First-principles data

BaMg2P2O8 (P-3, no. 147) by PBEsol (remark: doubtful) -> hole conductivity effective mass (directional harmonic mean) 6.095 m_e
TaTiVWS8 (P2/m, no. 10) by HSE06+D3(BJ) -> net spin moment 0.12 μ_B/atom
rubidium lithium hafnium fluoride RbLiHfF6 (P312, no. 149) by vdW-DF-C09 -> elastic constant C33 31.19 GPa, elastic constant C44 15.11 GPa, VRH Poisson's ratio 0.323, vL (polycrystal) 3.230 km/s, transverse wave speed cT in a polycrystalline solid 1.651 km/s, Debye temperature (elastic) 214.8 K
Fe-Co-Pt-Au compound FeCoPtAu5 (Pmm2, no. 25) by PBEsol -> density of states N(E) averaged over approximately EF ± 0.2 eV 0.609 states/eV per atom, spin polarization P close to the Fermi level -53.49 %, maximum local spin moment 3.017 μ_B
Cr-Pt-In compound CrPt6In (P4/mmm, no. 123) by PBEsol+SOC -> net spin moment 0.29 μ_B/atom
BaMn2Ge2 (I4/mmm), -1% biaxial strain in the (001) plane by r2SCAN -> density of states N(E) averaged over approximately EF ± 0.2 eV 0.723 states/eV per atom, spin polarization P close to the Fermi level 0.78 %, maximum local spin moment 2.909 μ_B [experiment: unstrained BaMn2Ge2 (I4/mmm): ordered moment 3.6 μB (for Mn, 2 K, neutron diffraction)]
Hf2NbVO8F2 (Cm) by HSE06 -> computed minimum vertical band gap 4.769 eV
Cr-Rh compound CrRh5 (P4/mmm, no. 123) by PET-OMat-S (machine-learned potential) -> shear modulus (VRH average) 141.8 GPa, polycrystalline Young's modulus (Hill) 354.9 GPa, elastic constant C11 460.6 GPa, elastic constant C12 88.68 GPa, elastic constant C13 162.6 GPa, elastic constant C33 389.5 GPa
scandium thiophosphate (P-1, no. 2), -2.25% biaxial strain in the (001) plane by HSE06+D3(BJ) -> computed bandgap energy 2.79 eV
francium nickel hydride Fr2NiH4 (I4/mmm, no. 139), at 3 GPa by DD-RSH-CAM -> computed minimum vertical band gap 4.567 eV, median energy of optical excitations 11.90 eV
La-Ni-In compound LaNi2In (Amm2, no. 38) by MS-PBEl (remark: doubtful: it includes the strain energy of another functional's geometry) -> E_form -0.32 eV atom⁻¹
Sr5N2Se2 (C2/m, no. 12), -1.5% biaxial strain in the (001) plane by MACE-MPA-0 (machine-learned potential) -> V/N 26.7 Å3/atom